Simulation summary

r²SCAN+D4 predicts that orthorhombic NiTeSe in Pmn2₁ has a formation energy of -0.24 eV/atom. HSE06 gives KGaS2 in C2/c a formation energy of -1.18 eV/atom. r²SCAN gives AcRu2Ge2 in P4/nmm a formation energy of -0.55 eV/atom. r²SCAN predicts that orthorhombic LaRbSiO₄ in Pnma has a formation energy of -3.15 eV/atom. r²SCAN+D4 gives GeTe2 in P42/nmc a formation energy of 0.00 eV/atom. r²SCAN+rVV10 predicts that tetragonal CuSbAs₂ in I-42d has a formation energy of 0.06 eV/atom. r²SCAN gives monoclinic Ti₂HfCr₃In₂Tl₄Se₁₆ in C2 a formation energy of -0.89 eV/atom. r²SCAN+U gives orthorhombic yttrium orthoferrite a formation energy of -2.87 eV/atom. r²SCAN gives PdSn2 in Cmce a formation energy of -0.26 eV/atom. Experimentally, PdSn2 (I41/acd) has a formation enthalpy of -150 kJ/mol, or -0.518 eV per atom (at 300 K, by direct drop calorimetry). HSE06 gives Mg6Ga2O9 in P-31m a formation energy of -2.50 eV/atom. r²SCAN predicts that Sc3Al in P63/mmc has a formation energy of -0.29 eV/atom. r²SCAN gives cubic Re₂₅Mg₄ in I-43m a formation energy of -0.02 eV/atom. HSE06 predicts that tetragonal scandium tellurate (Sc₂TeO₆) in P4₂/mnm has a formation energy of -2.56 eV/atom. r²SCAN predicts that trigonal Pt₃Ni₅ in P3m1 has a formation energy of -0.06 eV/atom. r²SCAN gives SbSiN in Pca21 a formation energy of -0.58 eV/atom. r²SCAN predicts that orthorhombic Co₃NbTa₂Si₃ in Pnma has a formation energy of -0.68 eV/atom.